Simulation summary

Task: estimate the r2SCAN result for In4GaN4Sb (R3m).
Answer: E_form -0.06 eV/atom

Task: estimate the PBEsol result for AgGaSe2 (P-4m2) (fixed AgAlSe2 cell).
Answer: calculated electronic band gap 0.00 eV
Measurements on unstrained AgGaSe2 (chalcopyrite, I-42d) find a band gap of 1.83 eV (300 K).

Q: What does PET-OMat-S (machine-learned potential) give for Zr2PdSb3 (P-4m2) (under biaxial strain of +3% in the (001) plane)?
A: The total energy per atom referenced to zero strain is 16.31 meV per atom and the average in-plane stress (tensile positive) is 3.690 GPa.

Q: What does PBEsol give for Sc2Ir (I4/mmm)?
A: The E_form is -0.65 eV/atom.

Task: estimate the HSE06 result for HfNb3CN2 (Imm2).
Answer: calculated electronic band gap 0.00 eV

Task: estimate the evGW0@r²SCAN result for GeBiSe3 (P-31m).
Answer: calculated electronic band gap 1.07 eV

Q: What does optB86b-vdW give for B6As3PSb2 (P1) (remark: doubtful: it includes the strain energy of another functional's geometry)?
A: The E_form is 0.09 eV/atom.

Q: What does PET-OMat-S (machine-learned potential) give for PbGeSi3 (R3m)?
A: The B0 is 57 GPa.

Q: What does vdW-DF-cx give for In2AlAs2Sb (Cm)?
A: The calculated electronic band gap is 0.00 eV.

Task: estimate the rVV10 result for Bi2Se2Te (Cm).
Answer: cell volume per atom 31.9 Å^3/atom
Experiment gives Bi2Se2Te (R-3m) a volume of 29.43 Å³/atom (diffraction).

Task: estimate the WC result for Heusler TiRu2Sn.
Answer: near-Fermi-level density of states (DOS, window half-width ≈ 0.2 eV) 0.148 states/eV per atom

Q: What does HSE06 give for Pt6InSi (P4/mmm)?
A: The stiffness matrix element C33 is 320.1 GPa, the stiffness matrix element C44 is 83.36 GPa, the νH is 0.379, the vL (polycrystal) is 4.232 km s⁻¹, the polycrystalline shear wave velocity is 1.871 km s⁻¹ and the Debye temperature from elastic constants is 253.6 K.

Q: What does r2SCAN give for Cu2In4SbPTe4 (C222) (remark: without LO-TO splitting)?
A: The highest phonon wavenumber at q = 0 (without LO–TO splitting) is 295 cm^-1.

Q: What does SevenNet-0 (machine-learned potential) give for WPd2 (Immm)?
A: The lowest Γ-point phonon frequency excluding acoustic modes (imaginary reported as negative) is 80.12 cm^-1.

Task: estimate the AM05 result for Li2BaCdSb2 (C2/m) (remark: doubtful: the cell is unstable against strain in DFT).
Answer: Voigt–Reuss–Hill shear modulus 20.03 GPa, VRH Young's modulus 49.89 GPa, νH 0.245, vL (polycrystal) 3.295 km s⁻¹, polycrystalline shear wave velocity 1.914 km s⁻¹ and Debye temperature from elastic constants 214.3 K

Q: What does r2SCAN give for Hf2GeN (P63/mmc)?
A: The E_form is -1.18 eV/atom.